First-principles data

DFT-HSE06 gives HgP₂ (P6₃/mmc) a calculated band gap of 0.49 eV.
DFT-HSE06 predicts that AgCuSiTe₄Zn (I4̄) has a calculated band gap of 0.95 eV.
DFT-HSE06 gives Ca₃O₁₂Sn₄Sr (Pm) a calculated band gap of 4.03 eV.
DFT-HSE06 predicts that HgAl2Te4 (I-4) has a calculated band gap of 1.92 eV.
DFT-HSE06 predicts that GaInO₄Zn (R3m) has a calculated band gap of 2.99 eV. In the lab, GaInO4Zn (R-3m) shows a band gap of 3.27 eV (powder, optical gap).
DFT-HSE06 gives La₂OPb (R3̄m) a calculated band gap of 0.00 eV.
DFT-r2SCAN gives O₂PrRb (R3̄m) (remark: 4f levels left out) a calculated band gap of 3.82 eV.
DFT-HSE06 gives Ag₂Ba₂Se₅Th (C2/m) a calculated band gap of 1.70 eV.
DFT-HSE06 gives SeO2 (P42/mbc) a calculated band gap of 5.07 eV.
HSE06+D3 gives ClFHTl (Ima2) a calculated band gap of 3.89 eV.
DFT-HSE06 gives Ac₆NpO₁₂ (R3̄) a calculated band gap of 3.67 eV.
DD-RSH-CAM with spin-orbit coupling gives orthorhombic CaGe₂O₅ a calculated band gap of 6.43 eV.